V4SeS7 [No. 160] / r²SCAN+D3(BJ) / crystallographic density D_x 3.859 g/cc / mean nearest-neighbour (NN) spacing 2.341 Å / a 6.514 Å / unit-cell parameter c 17.82 Å / average bond length from Se to its 3 closest atoms 2.515 Å / average bond length from S to its 3 closest atoms 2.350 Å
Bi3HfHgLa [No. 11] / r2SCAN meta-GGA / crystallographic density D_x 10.75 g/cc / mean nearest-neighbour (NN) spacing 3.039 Å / a 8.436 Å / lattice parameter b 4.335 Å / unit-cell parameter c 9.968 Å / lattice angle β of the conventional cell 104.0 deg
GaCu2Sr [No. 166] / r2SCAN meta-GGA / crystallographic density D_x 5.695 g/cc / mean nearest-neighbour (NN) spacing 2.605 Å / a 4.244 Å / unit-cell parameter c 15.95 Å / average distance from the Ga site to its 6 nearest neighbors 2.474 Å [experimental value: a = 4.271, c = 15.925 Å (diffraction)]
Tl2PdF6 [No. 225], uniaxial [110] strain of -1.5% / r2SCAN meta-GGA / crystallographic density D_x 6.725 g/cc / mean nearest-neighbour (NN) spacing 2.156 Å / shortest F–neighbor distance in the first coordination shell 1.918 Å / longest F–neighbour distance in the first coordination sphere 1.919 Å / avg. transverse strain ε_T 0.547 %
Zn4Fe2Mn [No. 166] / r2SCAN meta-GGA / crystallographic density D_x 7.673 g/cc / mean nearest-neighbour (NN) spacing 2.526 Å / a 4.147 Å / average distance from the Fe site to its 14 nearest neighbors 2.732 Å
Be2Cs2Br5Cl [No. 8] / r2SCAN meta-GGA / crystallographic density D_x 3.593 g/cc / mean nearest-neighbour (NN) spacing 2.438 Å / a 14.22 Å / lattice parameter b 7.554 Å / unit-cell parameter c 6.188 Å / lattice angle β of the conventional cell 91.19 deg
SnPb2CdTe4 [No. 10] / r2SCAN meta-GGA / crystallographic density D_x 7.396 g/cc / mean nearest-neighbour (NN) spacing 3.144 Å / a 7.779 Å / lattice parameter b 4.511 Å / unit-cell parameter c 7.842 Å / lattice angle β of the conventional cell 109.4 deg
Li3NaB2F10 [No. 12] / r2SCAN meta-GGA / crystallographic density D_x 2.493 g/cc / mean nearest-neighbour (NN) spacing 1.611 Å / a 12.85 Å / lattice parameter b 5.294 Å / lattice angle β of the conventional cell 113.7 deg / average bond length from Li to its 6 closest atoms 2.074 Å
GaIn3Sb4 [No. 25] / r2SCAN meta-GGA / crystallographic density D_x 5.576 g/cc / mean nearest-neighbour (NN) spacing 2.751 Å / a 4.561 Å / lattice parameter b 9.134 Å / unit-cell parameter c 6.442 Å / average distance from the Sb site to its 4 nearest neighbors 2.795 Å
HfSi2GeO8 [No. 35] / r2SCAN meta-GGA / crystallographic density D_x 6.478 g/cc / mean nearest-neighbour (NN) spacing 1.817 Å / a 6.113 Å / lattice parameter b 6.315 Å / unit-cell parameter c 5.781 Å / average distance from the Si site to its 6 nearest neighbors 1.813 Å
BiInF4 [C2/c] / r2SCAN meta-GGA / crystallographic density D_x 5.678 g/cc / mean nearest-neighbour (NN) spacing 2.286 Å / a 13.82 Å / lattice parameter b 5.699 Å / unit-cell parameter c 6.248 Å / lattice angle β of the conventional cell 108.1 deg
SnIn2Cu4Au [No. 25] / r2SCAN meta-GGA / crystallographic density D_x 9.183 g/cc / mean nearest-neighbour (NN) spacing 2.562 Å / a 4.181 Å / lattice parameter b 4.951 Å / unit-cell parameter c 6.985 Å / average bond length from Sn to its 6 closest atoms 2.684 Å
Li6PN [No. 164], m/n superlattice, m = 2, n = 2 / HSE06 hybrid DFT / crystallographic density D_x 1.554 g/cc / mean nearest-neighbour (NN) spacing 2.189 Å / a 3.945 Å / unit-cell parameter c 13.73 Å / average bond length from P to its 11 closest atoms 2.497 Å / average bond length from N to its 11 closest atoms 2.369 Å
ZrHfCSi [No. 31] / GGA-PBEsol / crystallographic density D_x 8.290 g/cc / mean nearest-neighbour (NN) spacing 2.367 Å / a 3.222 Å / lattice parameter b 7.107 Å / unit-cell parameter c 5.420 Å / average distance from the Zr site to its 6 nearest neighbors 2.557 Å
AlZrAu2 [No. 123] / r2SCAN meta-GGA / crystallographic density D_x 12.03 g/cc / mean nearest-neighbour (NN) spacing 2.791 Å / a 3.124 Å / unit-cell parameter c 7.240 Å / average distance from the Zr site to its 14 nearest neighbors 3.125 Å
GaHg2CuTe4 [No. 121] / r2SCAN meta-GGA / crystallographic density D_x 6.951 g/cc / mean nearest-neighbour (NN) spacing 2.663 Å / a 6.255 Å / unit-cell parameter c 12.76 Å / average distance from the Hg site to its 4 nearest neighbors 2.830 Å
TiRhPdAg [Pmmm] / r2SCAN meta-GGA / crystallographic density D_x 10.10 g/cc / mean nearest-neighbour (NN) spacing 2.682 Å / a 3.633 Å / lattice parameter b 3.946 Å / unit-cell parameter c 4.186 Å / average distance from the Ti site to its 12 nearest neighbors 2.777 Å
CuVTa2 [No. 131] / r2SCAN meta-GGA / crystallographic density D_x 12.72 g/cc / mean nearest-neighbour (NN) spacing 2.558 Å / a 5.034 Å / unit-cell parameter c 4.909 Å / average bond length from Ta to its 14 closest atoms 2.899 Å
BiLiF6 [No. 149] / GGA-PBEsol / crystallographic density D_x 5.129 g/cc / mean nearest-neighbour (NN) spacing 2.022 Å / a 5.057 Å / unit-cell parameter c 4.822 Å
NbTa3N2 [No. 156] / GGA-PBEsol / crystallographic density D_x 13.85 g/cc / mean nearest-neighbour (NN) spacing 2.154 Å / a 3.093 Å / unit-cell parameter c 9.607 Å / average distance from the Nb site to its 3 nearest neighbors 2.161 Å
PdNiCo4Y6 [No. 139] / r2SCAN meta-GGA / crystallographic density D_x 6.544 g/cc / mean nearest-neighbour (NN) spacing 2.929 Å / a 4.826 Å / unit-cell parameter c 20.36 Å / average bond length from Ni to its 8 closest atoms 2.973 Å / average bond length from Pd to its 8 closest atoms 2.973 Å
HgCd5S4Se2 [No. 156] / r2SCAN meta-GGA / crystallographic density D_x 5.450 g/cc / mean nearest-neighbour (NN) spacing 2.574 Å / a 4.227 Å / unit-cell parameter c 20.65 Å / average distance from the Hg site to its 4 nearest neighbors 2.576 Å
Hf2WS5Te [No. 156] / r²SCAN+D3(BJ) / crystallographic density D_x 7.141 g/cc / mean nearest-neighbour (NN) spacing 2.538 Å / a 3.422 Å / unit-cell parameter c 19.01 Å / average first-shell bond length around the Hf site 2.512 Å
half-Heusler IrTaGe, (110) in-plane biaxial strain of +2.4% / r2SCAN meta-GGA / crystallographic density D_x 13.45 g/cc / mean nearest-neighbour (NN) spacing 2.594 Å / shortest Ta–neighbor distance in the first coordination shell 2.593 Å / longest Ta–neighbour distance in the first coordination sphere 2.638 Å / out-of-plane strain ε_⊥ for the (110) orientation -2.179 %